First-principles data

ZnIrF6 (zinc iridium fluoride) (R-3); r²SCAN+D3(BJ); total magnetic moment per atom 0.12 Bohr magnetons per atom
TaNb5N6 (tantalum niobium nitride) (Amm2); r2SCAN meta-GGA; average volume per atom 10.9 Å³/atom
GeSiC (Ima2); r2SCAN meta-GGA; distance from germanium to the furthest atom in its first coordination sphere 2.164 Å
ZnPbHg6Se8 (zinc lead mercury selenide) (Pm); GAM; median ħω of optical transitions 3.154 eV
Fe9Ge (iron germanide) (C2/m), non-spin-polarized; DFT (PBEsol); cell parameter a 12.49 Å; b-axis length 3.751 Å; c lattice constant 4.853 Å
C3H3IO2 (Cmce), P = 2 GPa; r²SCAN+D3(BJ); me* 1.75 m0
Fe-Al-Sn compound Fe14AlSn (Cmmm), -2% biaxial strain parallel to (010); CHGNet 0.3.0 (machine-learned potential); average volume per atom 11.9 Å³/atom
HfZrAg (P4/mmm); DFT-LDA; electronic density of states near the Fermi level (within about 0.2 eV) 0.536 states/eV per atom
TiCr2AlC2 (P63/mmc), at 10 GPa; OFR2; total magnetic moment per atom 0.32 Bohr magnetons per atom
Pd-Au-Ga compound Pd3Au2Ga2 (C2/m), uniaxial [001] strain of -2%; HSE12s (remark: doubtful: the cells may differ in a second way, such as a distortion that only some of them made, so their differences needn't come from the stated change); average volume per atom 16.0 Å³/atom
Sr-Cu-Al-Ga compound Sr4Cu6AlGa (Fmm2); PET-OMAD-S (machine-learned potential); lowest optical-branch frequency at the BZ center (negative for an imaginary mode) 53.35 cm⁻¹
Sr-Ca-Au-Ga compound SrCaAu2Ga2 (P-3m1); r2SCAN meta-GGA; average volume per atom 23.2 Å³/atom
TeAs2 (P-3m1), P = 1 GPa; PET-MAD-S 1.6+D3(BJ) (machine-learned potential); average volume per atom 24.8 Å³/atom
Pb4Hg2SeTe5 (Cm); M08-HX; calculated band gap 3.13 eV
Mg2GeO4 (I4/mmm); DFT (PBEsol); RI at 193 nm 2.202; optical constant k at λ = 193 nm 0.533; long-wavelength refractive index n∞ averaged over polarisation directions 1.896; optical birefringence (extraordinary minus ordinary) -0.069 [experiment: Mg2GeO4 (Fd-3m): refractive index 1.769 (powder, at 589 nm, grain immersion in white light)]
CO2 (Pnma), P = 1 GPa; r²SCAN+D3(BJ); lowest optical-branch frequency at the BZ center (negative for an imaginary mode) 53.06 cm⁻¹
Zn5SeTe4 (I-4m2); TM (remark: doubtful: it includes the strain energy of another functional's geometry); ΔEf -0.38 eV atom⁻¹
Sr3Ga3Ge2TaO14 (P321); MACE-MPA-0 (machine-learned potential); c44 44.51 GPa; Poisson's ratio (Voigt–Reuss–Hill average) 0.296; vL (polycrystal) 5.168 km s⁻¹; speed of sound (shear waves, polycrystal) 2.780 km s⁻¹; Debye temperature from elastic constants 382.1 K
MgCu2SiSe4 (Pmn21), uniaxial [010] strain of +0.5%; r2SCAN meta-GGA; calculated minimum direct energy gap 1.340 eV
Cd6Se5Te (P-3m1); PET-OMAD-S (machine-learned potential); lowest optical-branch frequency at the BZ center (negative for an imaginary mode) 33.54 cm⁻¹
MgZn4S4Se (Imm2); vdW-DF3-opt2; ΔEf -1.00 eV atom⁻¹
Pb2Nd2ZnW2O12 (R-3); r2SCAN meta-GGA (remark: doubtful: it includes the strain energy of another functional's geometry); ΔEf -2.50 eV atom⁻¹
ZnBi2O6 (Pnnm), on the lattice of NiBi2O6; DFT (PBEsol); threshold energy for strong absorption (10 per micrometer) 0.786 eV; reflectivity at 589 nm 26.13 %; RI at 589 nm 2.266; optical constant k at λ = 589 nm 1.266; RI at 193 nm 2.204; optical constant k at λ = 193 nm 0.962
Ba2TiSnO6 (barium titanium tin oxide) (Fm-3m), -2.25% biaxial strain parallel to (001); DFT (PBEsol); D_calc 6.930 g cm⁻³; average nearest-neighbor distance ⟨dNN⟩ 2.127 Å; shortest Sn nearest-neighbour distance 2.030 Å; distance from tin to the furthest atom in its first coordination sphere 2.106 Å; relative change in the (001) interplanar spacing 1.623 %